[DFT-r2SCAN] KBa2InBr6 (R3): hole conductivity effective mass (directional harmonic mean) = 4.506 m₀
[DSH] monoclinic Sr4Br3Cl5 (Pm, monoclinic), under +5.4% shear between [100] and [010]: calculated bandgap energy = 8.04 eV
[DFT-HSE06] InAl3Sb2P2 (P3m1), +1.5% uniaxial strain along [1-100], other dimensions held (remark: without LO-TO splitting): ω_max(Γ) = 436 cm^-1
[r2SCAN+SOC] tetragonal BaZn2GeSn (I4mm, tetragonal): DOS within ~0.2 eV of E_F = 0.210 states/eV per atom
[DFT-PBEsol] cubic BaSrLuAsO6 (F-43m, cubic): average volume per atom = 12.9 Å³/atom
[DFT-PBEsol] AlB2-type MgB2 (P6/mmm) (remark: doubtful: two programs disagree under PBEsol): basal-plane resistivity due to electron-phonon scattering at room temperature = 5.902 micro-ohm cm, c-axis ρ_e-ph at room temperature = 5.606 micro-ohm cm, electron-phonon coupling constant λ = 0.592; vs measured: resistivity = 9.6 μΩ cm (polycrystal, 300 K), resistivity = 10 μΩ cm (AlB2 type, 300 K, clean sample), electron–phonon coupling constant = 0.89 (polycrystal, 87.7% dense, by McMillan's formula, McMillan formula with Tc = 39 K)
[DFT-PBEsol] Y2SnSe (R-3m): Debye temperature derived from elastic moduli = 236.4 K
[DFT-PBEsol] rhombohedral Al5P4Sb (R3m, rhombohedral): lowest zone-center optical phonon frequency (negative if imaginary) = 47.17 cm^-1, mean phonon thermal conductivity κ_ph at a temperature of 300 K = 24.37 W/m·K, phonon thermal conductivity κ_ph in the plane normal to c at room temperature = 32.40 W/m·K, mean κ_lat of the monoisotopic crystal at room temperature = 24.50 W/m·K
[DFT-r2SCAN] Hf2GaN (R3m), at 5 GPa: average volume per atom = 15.0 Å³/atom
[r2SCAN+D3(BJ)] BaO3 (Aea2): lowest zone-center optical phonon frequency (negative if imaginary) = 38.60 cm^-1, average high-frequency dielectric constant = 3.001, directionally averaged long-wavelength refractive index = 1.732
[GFN1-xTB (tight binding)] B2NP (Pmc21), -1.2% biaxial strain in the (100) plane: average volume per atom = 8.6 Å³/atom
[BEEF-vdW] rhombohedral MoAu4 (R-3m, rhombohedral): average volume per atom = 17.9 Å³/atom
[DFT-PBEsol] orthorhombic Co2Al2PbSi (Imma, orthorhombic): formation enthalpy = -0.17 eV atom⁻¹
[DFT-r2SCAN] CoGe2 (Pnnm): average volume per atom = 15.0 Å³/atom
[DFT-r2SCAN] orthorhombic K2ZnSe2 (Ibam, orthorhombic): formation enthalpy = -1.23 eV atom⁻¹
[PET-OMAD-S (machine-learned potential)] tetragonal Pd4Zn2CdSn (P4/mmm, tetragonal) (remark: doubtful: it relaxed to a cell whose proportions differ from the given one's by over 8%): Hill-averaged shear modulus G_H = 17.74 GPa, VRH Young's modulus = 50.98 GPa, elastic tensor component C11 = 176.6 GPa, elastic tensor component C12 = 96.23 GPa, elastic tensor component C13 = 139.2 GPa, elastic tensor component C33 = 143.8 GPa